When GaBiSe₂Te (P3m1) is calculated with rev-vdW-DF2, the cell volume per atom is 27.1 Å³ per atom.
When La₂Rh₄NiAs₃ (P-4m2) is calculated with MACE-MPA-0 (machine-learned potential), the cell volume per atom is 18.2 Å³ per atom.
We ran DFT-r2SCAN on Ta2Se5 (Cmmm) and found that its cell volume per atom is 28.4 Å³ per atom.
Measurements on unstrained B (R-3m) find a volume of 7.32 Å³/atom (diffraction). We ran PET-OMAD-S (machine-learned potential) on alpha-rhombohedral B (+0.8% biaxial strain parallel to (11-20)) and found that its cell volume per atom is 7.3 Å³ per atom.
When ordered Hf₀.₈Ti₀.₂Se₁.₆Te₀.₄ (P3m1) is calculated with rev-vdW-DF2, the cell volume per atom is 25.1 Å³ per atom.
When Pt₃Co₂ (Cmmm) is calculated with DFT-r2SCAN, the cell volume per atom is 13.8 Å³ per atom.
We ran DFT-PBEsol on Cd₃S₂Te (Cm) (P1 site ordering) (remark: doubtful: it relaxed to a cell whose proportions differ from the given one's by over 8%) and found that its cell volume per atom is 27.7 Å³ per atom.
We ran DFT-r2SCAN on CrI₃ (Pm-3m) and found that its cell volume per atom is 34.9 Å³ per atom.
We ran DFT-r2SCAN on ordered AlP₀.₅As₀.₅ (P1) and found that its cell volume per atom is 21.6 Å³ per atom.
When ordered MnSi₀.₅Ge₀.₅ (P2₁) (-1.6% biaxial strain parallel to (001)) is calculated with DFT-r2SCAN (remark: doubtful), the cell volume per atom is 12.4 Å³ per atom.
We ran DFT-HSE06 on Ag3LaGa2O6 (C2/m) (-1% uniaxial strain along [100]) and found that its cell volume per atom is 14.0 Å³ per atom.
When Sc3As2Se (P63/mmc) (+3% uniaxial strain along [0001]) is calculated with DFT-r2SCAN, the cell volume per atom is 21.0 Å³ per atom.